Calculated properties

orthorhombic RuCo2PtAl4 (space group Cmmm, #65), (001)-plane biaxial strain: -0.5% by DFT-LDA -> volume 12.1 Å^3/atom
orthorhombic OsRuB4 (space group Pmm2, #25) by r²SCAN -> volume 9.1 Å^3/atom
monoclinic WTaSeTe3 (space group Pm, #6) by optB88-vdW -> volume 26.2 Å^3/atom
tetragonal CuCrTe2 (space group P-4m2, #115) by GGA-PBEsol -> volume 26.0 Å^3/atom
orthorhombic Sr2HfZrO6 (space group Amm2, #38), at 8 gigapascals by GGA-PBE -> volume 13.7 Å^3/atom
diamond (C), uniaxial strain ε = -0.5% along [110] by GGA-PBEsol -> volume 5.6 Å^3/atom [expt.: unstrained C (Fd-3m): volume = 5.67 Å³/atom (diffraction)]
FeB-type LaCu by GGA-PBEsol -> volume 23.5 Å^3/atom
rhombohedral CaCdC2O6 (space group R-3, #148) by PET-OMat-S (machine-learned potential) -> volume 12.4 Å^3/atom
monoclinic PdNi3Ge2Si2 (space group Pm, #6), (100)-plane biaxial strain: +2.4% by GGA-PBEsol -> volume 13.6 Å^3/atom
Ga5P2As3 (space group I-4m2), -0.5% uniaxial strain along [100] by PET-OMAD-S+D3(BJ) (machine-learned potential) -> volume 20.9 Å^3/atom
Hf5ZrCN5 (space group Cm) by GGA-PBEsol -> volume 11.6 Å^3/atom
AlBNAs (space group Pmm2), at 8 GPa by DFT-LDA -> volume 11.2 Å^3/atom
2H-SiC (space group P63mc), started as wurtzite by non-SCC DFTB (tight binding) -> volume 10.6 Å^3/atom [expt.: volume = 10.34 Å³/atom (diffraction)]
orthorhombic NbTiReWS8 (space group Pmm2, #25) by DFT-LDA -> volume 17.2 Å^3/atom
orthorhombic Li2TaNbO6 (space group Pmm2, #25) by GGA-PBE -> volume 12.7 Å^3/atom
rhombohedral Ti3V2N5 (space group R-3m, #166), at 15 gigapascals by GGA-PBEsol -> volume 8.6 Å^3/atom